Formula  Space group  System  Method  Remark  Result  experiment
Ga₂AlP₃  P3m1  +2.4% uniaxial strain along [1-100]  GW (G₀W₀@PBE)  -  calculated band gap 1.98 eV  -
TaMoN₂  P6₃/mmc  -0.75% biaxial strain in the (10-10) plane  DFT-r2SCAN  -  density of electronic states g(E) within roughly 0.2 eV on either side of the Fermi level 0.250 states/eV per atom; energy difference ΔE with respect to the unstrained lattice 3.066 meV/atom; direction-averaged in-plane stress σip (positive for tension) -6.176 GPa  -
1T-PtS₂  P3̄m1  -  GFN1-xTB (tight binding)  doubtful: it relaxed to a cell whose proportions differ from the given one's by over 8%  atomic volume 16.1 Å³ per atom  volume 18.26 Å³/atom (diffraction)
CsCl-type RhIn  -  -  MACE-MPA-0 (machine-learned potential)  -  atomic volume 17.0 Å³ per atom  volume 16.32 Å³/atom (diffraction)
Ga₃P₂As  P3m1  -  GFN1-xTB (tight binding)  -  C44 31.87 GPa; ν (Hill average) 0.270; empirically estimated Vickers hardness 5.338 GPa; longitudinal wave velocity of the polycrystalline aggregate 5.185 km/s; vt (polycrystal) 2.912 km/s; Debye temperature from elastic constants 339.4 K  -
Pb₂ZrTiO₆  P4mm  -2% biaxial strain in the (001) plane  AM05  -  electron effective mass m* 0.83 m_e  -
CrMoN₂  P3m1  -  DFT-PBEsol  -  atomic volume 10.8 Å³ per atom  -
WS3  Pm-3m  -  DFT-PBEsol  -  C44 23.59 GPa; ν (Hill average) 0.314; longitudinal wave velocity of the polycrystalline aggregate 5.913 km/s; vt (polycrystal) 3.077 km/s; Debye temperature from elastic constants 350.9 K  -